Calculated properties

formula; symmetry; case; theory; remark; result; experimental value
zinc-blende CuCl; -; -; r²SCAN-L; -; lattice parameter a 5.372 Å; a = 5.41 Å (cF8)
1T-ZrS2; P-3m1; -; r²SCAN+D3; -; ε(0) 30.0; static permittivity 34.5 (in the basal plane, infrared reflectivity)
B33 ZrNi; -; -; r²SCAN+rVV10; -; "v_L 5.18 km s⁻¹; transverse elastic wave velocity 2.27 km s⁻¹; Θ_D 294 K"; Debye temperature 270 K (CrB type)
orthorhombic GeS; Pnma, #62; -; HSE06+D3; D3 may have made this false; formation energy from the elements -0.32 eV/atom; formation enthalpy -69 kJ/mol, or -0.358 eV/atom (298 K)
Na2ZnGe2Se6; I4/mcm, #140; -; hybrid DFT (HSE06); -; "lattice parameter a 7.924 Å; lattice constant c 18.958 Å"; a = 7.757, c = 18.734 Å (293 K, diffraction)
blue gold (AuIn2); -; -; DFT (PBE); -; lattice parameter a 6.689 Å; a = 6.5 Å (C1 (fluorite or antifluorite type))
Ba2BiInS5; Cmc21, #36; -; r²SCAN+D3; -; "lattice parameter a 4.169 Å; b-axis length 18.323 Å; lattice constant c 12.811 Å"; a = 4.253, b = 18.252, c = 12.685 Å (293 K, diffraction, on the paper's own axes)
rhombohedral As; -; -; DFT (PBEsol); -; bulk elastic modulus 57 GPa; bulk modulus 63.1 GPa (298 K)
alpha-BiB3O6; -; -; MS2; -; "polycrystalline shear modulus G 28.4 GPa; effective isotropic Young modulus Y 71.7 GPa; ν_iso 0.261; second-order elastic constant C11 202 GPa; second-order elastic constant C12 69.1 GPa; second-order elastic constant C13 66.0 GPa"; -
1T-TiSe2; P-3m1; -; DFT (PBEsol); -; "polycrystalline shear modulus G 25.9 GPa; effective isotropic Young modulus Y 62.7 GPa; ν_iso 0.209; second-order elastic constant C11 115 GPa; second-order elastic constant C12 25.7 GPa; second-order elastic constant C13 14.1 GPa"; C11 120 GPa (trigonal, single crystal, inelastic neutron scattering), C12 42 GPa
MgGa2S4; C2/c, #15; -; revPBE; -; formation energy from the elements -0.87 eV/atom; -
tetragonal SrMoO4; -; -; SCAN; -; "lattice parameter a 5.391 Å; lattice constant c 11.902 Å"; a = 5.403, c = 12.041 Å (powder XRD)
NASICON-type RbTi2(PO4)3; -; -; PBE+D3; -; "polycrystalline shear modulus G 57.1 GPa; effective isotropic Young modulus Y 147 GPa; ν_iso 0.289; second-order elastic constant C11 162 GPa; second-order elastic constant C12 66.0 GPa; second-order elastic constant C13 101 GPa"; -
Be; P63/mmc, #194; -; AM05; -; "second-order elastic constant C33 395 GPa; second-order elastic constant C44 166 GPa; second-order elastic constant C66 143 GPa"; C33 336.4 GPa (hcp, single crystal), C44 163 GPa (hexagonal, single crystal, 298 K, adiabatic), C66 132.8 GPa (hexagonal, single crystal, 298 K)
EuIr2Si2; I4/mmm; -; revPBE; -; net magnetic moment μ 1.36 μB per atom; -
double perovskite Ba2MgWO6; -; -; r²SCANh; the highest polar mode's; zone-centre transverse optical phonon frequency 598 cm-1; -
chalcostibite CuSbS2; Pnma, #62; -; RPBE; -; ε(0) 24.0; static permittivity 100 (295 K, at 10 GHz, along chain axis)
KTP-type TlTiO(PO4); -; at the r2SCAN+rVV10 geometry; DFT (r2SCAN); of the electrons alone, at long wavelengths; "refractive index (RI) 2.06; birefringence δ 0.0815"; -
Ti5Si3; P63/mcm, #193; -; BEEF-vdW; -; "polycrystalline shear modulus G 96.4 GPa; effective isotropic Young modulus Y 236 GPa; ν_iso 0.224; second-order elastic constant C11 287 GPa; second-order elastic constant C12 112 GPa; second-order elastic constant C13 54.0 GPa"; shear modulus 96 GPa (single crystal, Hill average of elastic constants measured by resonance), Young's modulus 234 GPa (single crystal, Hill average of elastic constants measured by resonance), Poisson's ratio 0.22 (hexagonal D88 (Mn5Si3 type), single crystal, derived from measured single-crystal elastic constants), C11 285 GPa (hexagonal Ti5Si3, 298 K), C12 106 GPa (single crystal, rectangular parallelepiped resonance), C13 53 GPa
K3SmAs2S8; C2/c, #15; -; BEEF-vdW; -; "lattice parameter a 10.628 Å; b-axis length 19.273 Å; lattice constant c 9.022 Å; beta 117.13 °"; -
Bi3O4Cl; C2/c, #15; -; DFT (r2SCAN); -; formation energy from the elements -1.35 eV/atom; -
calcium ferrite-type SrIn2O4; -; structure relaxed at the r²SCAN level; QSGW with the vertex; -; calculated minimum direct energy gap 4.90 eV; band gap 3.6 eV (tunnel structure)
Yb2CdS4; Fd-3m; -; BEEF-vdW; -; volume per atom 26.0 A^3/atom; volume 24.24 Å³/atom (diffraction)
pyrochlore Nd2Zr2O7; -; -; DFT (r2SCAN); -; formation energy from the elements -3.75 eV/atom; formation enthalpy -4122 kJ/mol (298 K)
copper metaborate CuB2O4; -; -; DFT-LDA; -; local spin moment on Cu 0.61 Bohr magnetons; -
CuH; P63mc, #186; -; r²SCANh; -; bulk elastic modulus 115 GPa; bulk modulus 72.5 GPa (298 K, DAC XRD compression)
Ba2ZnV2O8; P21/c, #14; -; vdW-DF2; -; "lattice parameter a 8.114 Å; b-axis length 16.594 Å; lattice constant c 6.313 Å; beta 90.43 °"; -
Eu9MgB20O41S2; P63/m, #176; -; DFT (r2SCAN); -; volume per atom 10.2 A^3/atom; -
monoclinic Ga2Se3; -; -; PBE+D3; -; "lattice parameter a 6.681 Å; b-axis length 11.662 Å; lattice constant c 6.665 Å; beta 108.90 °"; a = 6.66 Å (diffraction structure determination, on the paper's own axes)
SnF4; I4/mmm, #139; -; r²SCAN0; -; volume per atom 12.8 A^3/atom; volume 13.01 Å³/atom (diffraction)
chalcopyrite ZnSnAs2; I-42d; -; HSE06+D3; -; ε(0) 13.5; static permittivity 15.6 (300 K)
Ti2GeC MAX phase; P63/mmc; -; PBE+D3; -; "lattice parameter a 3.048 Å; lattice constant c 12.875 Å"; a = 3.078, c = 12.934 Å (298 K)